Computed values

When hexagonal FeO [P6$_3$mc, hexagonal] (lattice fixed to that of CoO) is calculated with HSE06 hybrid DFT, the largest spin moment on one atom is 3.695 μB. Measurements on FeO (Fm-3m) find an ordered moment of 4.03 μB (for Fe, for the composition Fe₀.₉₉O, at 8 K, by neutron diffraction, on a powder).
We ran HISS on cubic KMnCl$_3$ [Pm$\bar{3}$m, cubic] (biaxially strained by -3% in the (111) plane, cell otherwise fixed) and found that its net moment is 0.00 μB/atom.
We ran HSE06 hybrid DFT on Ca3N2 [P63/mmc] and found that its theoretical band gap is 1.58 eV. Measurements on Ca3N2 (α, anti-bixbyite, Ia-3) find a band gap of 1.55 eV.
When tetragonal MnIn [P4/mmm, tetragonal] is calculated with HSE06 hybrid DFT, the transverse speed of sound in a polycrystal is 1.956 km/s and the elastic Debye temperature is 238.9 K.
When tetragonal Pd$_5$Cu$_4$ [I4/mmm, tetragonal] is calculated with PET-MAD-S 1.6 (machine-learned potential) (remark: without LO-TO splitting), the top optical phonon is 217 cm-1.
When tetragonal CrPt$_4$Ag$_3$ [I4/mmm, tetragonal] is calculated with BEEF-vdW, the density of states within about 0.2 eV of the Fermi level is 0.581 states/eV per atom, the spin polarisation near the Fermi level is 20.09 % and the largest spin moment on one atom is 2.887 μB.
We ran DFT (PBEsol) on orthorhombic Au$_2$ZnSiSe$_4$ [Pmn2$_1$, orthorhombic] (uniaxial strain ε = -1% along [001]) (remark: doubtful) and found that its hole mass (harmonic mean over directions) is 0.592 m_e.
When tetragonal Zr$_2$WC$_2$ [P4/mbm, tetragonal] is calculated with r²SCAN+SOC, the volume is 13.0 Å³/atom.